First-principles data

Crystal & Symmetry & System & Theory & Result & experimental value \\
\hline
TiAlSi & Fdd2 & - & r²SCAN & density of states N(E) averaged over approximately E$_{F}$ ± 0.4 eV 0.699 states/eV per atom & - \\
Co$_{9}$Pd$_{5}$ & P3m1 & iron atom occupying a cobalt lattice site (site 4 of 9), 3.7% Fe & GGA-PBEsol & density of states N(E) averaged over approximately E$_{F}$ ± 0.4 eV 1.002 states/eV per atom; spin polarization near the Fermi level -59.50 %; total spin moment m$_{s}$ of the cell 51.82 μB; largest atomic spin magnetic moment 2.660 μB & - \\
Zr2N & P42/mnm & O substituting for N, 25% O & LDA+SOC & density of states N(E) averaged over approximately E$_{F}$ ± 0.4 eV 0.518 states/eV per atom & - \\
TaC & P3m1 & neutral tantalum vacancy (site 1 of 5), 30-atom cell & GGA-PBE & density of states N(E) averaged over approximately E$_{F}$ ± 0.4 eV 0.396 states/eV per atom & - \\
TiNiSi$_{4}$ & R$\bar{3}$m & palladium atom occupying a nickel lattice site, 1 in 4 & GGA-PBE & density of states N(E) averaged over approximately E$_{F}$ ± 0.4 eV 0.363 states/eV per atom & - \\
Ag & - & substitutional palladium, 1 in 27 & PBE+rVV10L & density of states N(E) averaged over approximately E$_{F}$ ± 0.4 eV 0.340 states/eV per atom & - \\
HgTaO$_{3}$ & Pm$\bar{3}$m & neutral oxygen vacancy, 40-atom cell & vdW-DF2 & density of states N(E) averaged over approximately E$_{F}$ ± 0.4 eV 0.269 states/eV per atom & - \\
RhAsSe$_{3}$ & C2/m & - & GGA-PBE & density of states N(E) averaged over approximately E$_{F}$ ± 0.4 eV 0.170 states/eV per atom & - \\
Fe$_{2}$AlB$_{2}$ & Cmmm & - & GGA-PBE & density of states N(E) averaged over approximately E$_{F}$ ± 0.4 eV 0.423 states/eV per atom; spin polarization near the Fermi level -3.27 %; largest atomic spin magnetic moment 1.352 μB & ordered moment = 1 μB (orthorhombic AlFe2B2 type, powder, for Fe, magnetometry) \\
beta-Cr$_{2}$N & P$\bar{3}$1m & oxygen atom occupying a nitrogen lattice site (site 1 of 2), 1 in 9 & PBEsol+U & density of states N(E) averaged over approximately E$_{F}$ ± 0.4 eV 1.010 states/eV per atom & - \\
W$_{3}$Mo$_{2}$N$_{5}$ & Cm & - & r²SCAN & density of states N(E) averaged over approximately E$_{F}$ ± 0.4 eV 0.516 states/eV per atom & - \\
rock-salt ScN & Fm$\bar{3}$m & neutral carbon interstitial, 32-atom cell & LDA & density of states N(E) averaged over approximately E$_{F}$ ± 0.4 eV 0.127 states/eV per atom & - \\